Calculated properties

Q: What does DFT-HSE06 give for TaNbW2 in F-43m?
A: The energy of formation is -0.06 eV per atom.

Task: estimate the DFT-PBEsol result for the (11-20) surface of IrCo in P-6m2 (7.9 Å film).
Answer: net moment 0.95 μB per atom

Q: What does DFT-r2SCAN give for CdIn<sub>2</sub>SnAs<sub>2</sub>P<sub>2</sub> in Fmm2, no. 42?
A: The bulk modulus is 61 GPa.

Q: What does DFT-r2SCAN give for a neutral Au-on-Ga antisite in SrMg2AuGa in I4mm (25-atom cell, from the pure elements)?
A: The defect formation energy is -0.80 eV.

Q: What does PET-OMAD-S (machine-learned potential) give for ordered BaSe<sub>0.25</sub>S<sub>0.25</sub>Te<sub>0.5</sub> in Pmm2, no. 25?
A: The transverse speed of sound in a polycrystal is 1.938 km/s and the elastic Debye temperature is 191.6 K.

Task: estimate the DFT-r2SCAN result for CaAg2Si2 in Fmmm.
Answer: density of states within about 0.4 eV of the Fermi level 0.273 states/eV per atom

Q: What does DFT-r2SCAN give for the neutral point defect V<sub>Co</sub> in CoPtNi<sub>2</sub> in I-4m2, no. 119 (32 atoms/cell)?
A: The mean outward shift of the defect site's first shell of neighbours is -0.015 Å and the largest shift of a host atom is 0.036 Å.

Q: What does SevenNet-0 (machine-learned potential) give for the neutral point defect In<sub>Au</sub> in Au<sub>2</sub>In<sub>3</sub>Sn in P-4m2, no. 115 (pure-element reservoirs, 24-atom supercell)?
A: The defect formation energy is 0.88 eV.

Q: What does DFT-PBEsol give for the point defect Ni<sub>Pt</sub> in YPt<sub>2</sub>B in P3<sub>2</sub>12, no. 153 (1-in-18 replacement)?
A: The substitution energy is 1.02 eV.

Task: estimate the Stillinger-Weber (force field) result for ordered Cd<sub>0.2</sub>Hg<sub>0.8</sub>Se<sub>0.6</sub>S<sub>0.4</sub> in P1, no. 1.
Answer: transverse speed of sound in a polycrystal 1.754 km/s and elastic Debye temperature 195.5 K

Q: What does CAM-B3LYP give for LaLu2NbO7 in Cmcm?
A: The calculated band gap is 7.66 eV.

Q: What does DFT-HSE06 give for NaAlSe<sub>2</sub> in I-42d, no. 122?
A: The calculated widest gap near the Fermi level is 3.698 eV and the calculated gap between filled and empty levels is 3.698 eV.

Q: What does BEEF-vdW give for the point defect Pt<sub>Pd</sub> (site 3 of 3) in HfPd<sub>3</sub>Te<sub>7</sub>Se in P3m1, no. 156 (1-in-9 replacement)?
A: The density of states within about 0.4 eV of the Fermi level is 0.447 states/eV per atom.

Q: What does DFT-PBEsol give for the (010) surface plane of gadolinium monosilicide (GdSi) in Pnma, no. 62 (5.8 Å slab)?
A: The surface energy is 1.30 J/m².

Task: estimate the OFR2 result for the neutral point defect V<sub>Y</sub> (12-fold site) in Y<sub>2</sub>Ge in P31m, no. 157 (27-atom supercell, Y-rich conditions) (remark: doubtful: it includes the strain energy of another functional's geometry).
Answer: defect formation energy 1.61 eV

Task: estimate the DFT-HSE06 result for the neutral point defect Sb<sub>As</sub> in B<sub>4</sub>PAsSb<sub>2</sub> in I-42m, no. 121 (32 atoms/cell).
Answer: calculated widest gap near the Fermi level 1.333 eV and calculated gap between filled and empty levels 1.333 eV

Q: What does DFT-HSE06 give for the point defect Sr<sub>Ra</sub> in RaHfO<sub>3</sub> in Pm-3m, no. 221 (1-in-8 replacement)?
A: The calculated widest gap near the Fermi level is 5.178 eV and the calculated gap between filled and empty levels is 5.178 eV.

Q: What does rMS-RPBEl give for the point defect Au<sub>Ni</sub> in CoNi<sub>2</sub>Al<sub>4</sub> in R-3m, no. 166 (1-in-8 replacement)?
A: The density of states within about 0.4 eV of the Fermi level is 0.283 states/eV per atom.

Task: estimate the B3LYP result for HfGe<sub>2</sub>Si<sub>3</sub>N<sub>8</sub> in R-3m, no. 166.
Answer: calculated widest gap near the Fermi level 2.796 eV and calculated gap between filled and empty levels 2.796 eV

Q: What does DD-r²SCANH give for the point defect Cd<sub>Sc</sub> in scandium niobate (ScNbO<sub>4</sub>) in C2/m, no. 12 (1-in-6 replacement)?
A: The calculated widest gap near the Fermi level is 3.306 eV, the calculated gap between filled and empty levels is 2.516 eV, the net spin moment of the cell is 1 μB and the largest spin moment on one atom is 0.782 μB.
In experiments on undoped ScNbO4 (monoclinic wolframite-type, P2/c), the band gap is 4.8 eV (powder, UV-vis diffuse reflectance).

Q: What does DFT-PBEsol give for Ca substituting for Mo in MgMoN2 in P63/mmc (1 in 8) (remark: doubtful: the moment doesn't fit the electron count, so bands are partly filled on this k-mesh)?
A: The calculated gap between filled and empty levels is 0.000 eV.

Task: estimate the DFT-HSE06 result for a (11-20)-oriented HgAsP surface in P3m1, no. 156 (7.0 Å slab) (remark: doubtful: this k-mesh is coarse for a metal).
Answer: ionization potential 4.95 eV

Q: What does PBEsol0 give for the point defect B<sub>N</sub> (site 1 of 2) in iridium pernitride (IrN<sub>2</sub>) in P2<sub>1</sub>/c, no. 14 (1-in-24 replacement) (remark: doubtful: the cell isn't fully relaxed)?
A: The calculated widest gap near the Fermi level is 1.503 eV and the calculated gap between filled and empty levels is 1.503 eV.

Q: What does mTASK give for the (100) surface of AgCl in P42/mnm (3.5 Å film)?
A: The electron affinity is 1.67 eV.
Measurements on AgCl (Fm-3m) find an electron affinity of 3 eV.